First-principles data

At the hybrid DFT (HSE06) level, AuBrCa2O2 (R-3m, no. 166) shows a calculated band gap Eg of 4.1 eV.

According to DFT (r2SCAN), the Na_{Al} defect in Al12W (Im-3, no. 204) (1 in 24) has a substitution energy of 1.7 eV.

At the vdW-DF3-opt2 level, a neutral La vacancy (next to 1 As, 2 S and 3 Te) in La8AsTe4S3 (R-3m) (32-atom cell, from the pure elements) (remark: doubtful: it includes the strain energy of another functional's geometry) shows a ΔEf of 2.8 eV.

At the r2SCAN+rVV10 level, Sn2PtSe6 (C2/m) shows a lattice parameter a of 13.72 Å, a b-axis length of 3.799 Å, a c-axis lattice parameter of 8.810 Å, a D_calc of 6.743 g/cm³, a mean nearest-neighbour (NN) spacing of 2.600 Å and a lattice angle β of the conventional cell of 103.6 degrees.

At the DFT (r2SCAN) level, the (001) Sn2YZn2 surface (Cmcm, no. 63) (4.3 Å film) (remark: doubtful) shows a DOS within ~0.2 eV of EF of 0.624 states/eV per atom.

According to WC, Ti substituting for V in Ca3V2O8 (C2/m) (1 in 8) (remark: doubtful: it includes the strain energy of another functional's geometry) has a substitution energy of 1.5 eV.

At the rev-vdW-DF2 level, the (010) Al2GaRhSc3Sn2 surface (Amm2, no. 38) (12.0 Å film) (remark: doubtful: it includes the strain energy of another functional's geometry) shows a surface energy σ of 1.1 J/m2.

At the DFT (LDA) level, As substituting for Te (site 2 of 3) in Hf2STe3 (Pm) (1 in 12) shows a DOS within ~0.4 eV of EF of 0.240 states/eV per atom.

Experimentally, GdNbO4 (C2/c) has b = 11.09 Å (diffraction, on the paper's own axes). At the DFT (PBEsol) level, monoclinic GdNbO4 shows a lattice parameter a of 7.053 Å, a b-axis length of 11.03 Å and a c-axis lattice parameter of 5.083 Å.

According to hybrid DFT (HSE06), the neutral v_{Ge} defect (next to 3 Ni and 6 Ti) in GeNiTi (P31m, no. 157) (27-atom cell, from the pure elements) (remark: doubtful: it includes the strain energy of another functional's geometry) has a ΔEf of 3.8 eV.

According to hybrid DFT (HSE06), the In_{Co} defect in fcc Co (1 in 27) has a DOS within ~0.4 eV of EF of 0.356 states/eV per atom, a DOS spin polarization near EF of -53.12 %, a total spin magnetic moment of the cell of 48.12 μB and a largest on-site spin moment of 2.001 μB.

According to PET-OMat-S (machine-learned potential), Pb5SnS6 (P2/m) has an atomic volume of 27 Å³/atom.